[r2SCAN meta-GGA] K2ScInO4 in P2/m (remark: without LO-TO splitting): top zone-centre optical mode = 523 cm-1
[r2SCAN+D3(BJ)] orthorhombic OsNO2F6 in Cmmm, no. 65, pressure: 6 GPa (remark: without LO-TO splitting): top zone-centre optical mode = 2465 cm-1
[PET-OMAD-S (machine-learned potential)] tetragonal LaCu2Zn2 in I4/mmm, no. 139, (110)-plane biaxial strain: +1% (remark: without LO-TO splitting): top zone-centre optical mode = 189 cm-1
[HSE06 hybrid DFT] AgTlSe2 in R-3m, +2.4% biaxial strain in the (11-20) plane (remark: doubtful: the cells may differ in a second way, such as a distortion that only some of them made, so their differences needn't come from the stated change; without LO-TO splitting): top zone-centre optical mode = 176 cm-1
[DFT (PBEsol)] rhombohedral Ga7N2P2As3 in R3m, no. 160, (0001)-plane biaxial strain: +0.75% (remark: without LO-TO splitting): top zone-centre optical mode = 576 cm-1
[DFT (PBEsol)] orthorhombic La2Ga3Ge in Pmm2, no. 25 (remark: without LO-TO splitting): top zone-centre optical mode = 270 cm-1
[r2SCAN meta-GGA] rhombohedral CaZrBi2 in R-3m, no. 166 (remark: without LO-TO splitting): top zone-centre optical mode = 181 cm-1
[DFT (PBEsol)] cubic CrTe2 in Pa-3, no. 205 (remark: without LO-TO splitting): top zone-centre optical mode = 238 cm-1
[MACE-MPA-0 (machine-learned potential)] rock-salt CdS in Fm-3m, +1% biaxial strain in the (110) plane, other dimensions held (remark: without LO-TO splitting): top zone-centre optical mode = 114 cm-1 [observed: CdS (F-43m): highest zone-centre phonon 246 cm⁻¹ (film, 4.1 nm, 100 K, in situ resonant Raman)]
[PET-OMat-S (machine-learned potential)] orthorhombic Mn2Fe3 in Fmmm, no. 69, pressure: 12 GPa (remark: without LO-TO splitting): top zone-centre optical mode = 362 cm-1
[SevenNet-l3i5 (machine-learned potential)] tetragonal KAg2PTe4 in I-42m, no. 121 (remark: without LO-TO splitting): top zone-centre optical mode = 294 cm-1
[DFT-LDA] LiInTe2 in P-3m1, at 2 GPa (remark: without LO-TO splitting): top zone-centre optical mode = 278 cm-1
[DFT (PBEsol)] monoclinic Ta2CrTiMn2 in C2/m, no. 12, constrained to the Ta2CrMn2Co lattice (remark: without LO-TO splitting): top zone-centre optical mode = 467 cm-1
[r2SCAN meta-GGA] KLa2NbO6 in C2/m, -1% biaxial strain in the (001) plane (remark: without LO-TO splitting): top zone-centre optical mode = 796 cm-1
[N12] cubic Mn2CoAl in F-43m, no. 216, (110)-plane biaxial strain: +3% (remark: doubtful; without LO-TO splitting): top zone-centre optical mode = 426 cm-1
[rVV10] In3AlS6 in Cm, +3.6% shear strain between [100] and [010] (remark: without LO-TO splitting): top zone-centre optical mode = 507 cm-1
[PET-OMat-S (machine-learned potential)] tetragonal ordered Cs1.5Rb0.5Te in P-4m2, no. 115 (remark: without LO-TO splitting): top zone-centre optical mode = 74 cm-1
[r2SCAN meta-GGA] orthorhombic Ba2BiInS5 in Cmc21, no. 36 (remark: without LO-TO splitting): top zone-centre optical mode = 342 cm-1
[DFT (PBEsol)] orthorhombic PbSi4C2Ge3 in Imm2, no. 44 (remark: without LO-TO splitting): top zone-centre optical mode = 845 cm-1
[r2SCAN meta-GGA] orthorhombic Sr2OsRuFe2Si4 in C222, no. 21 (remark: not the ground state; without LO-TO splitting): top zone-centre optical mode = 398 cm-1
[DFT (PBEsol)] tetragonal MgZnGa in I4mm, no. 107 (remark: without LO-TO splitting): top zone-centre optical mode = 237 cm-1
[DFT (PBEsol)] InGa4Al3As8 in R3m (remark: without LO-TO splitting): top zone-centre optical mode = 372 cm-1
[DFT (PBEsol)] Cd2Zn3S2Te3 in R3m, at 1 GPa (remark: without LO-TO splitting): top zone-centre optical mode = 318 cm-1
[r2SCAN meta-GGA] tetragonal HfThF8 in I-4m2, no. 119 (remark: without LO-TO splitting): top zone-centre optical mode = 566 cm-1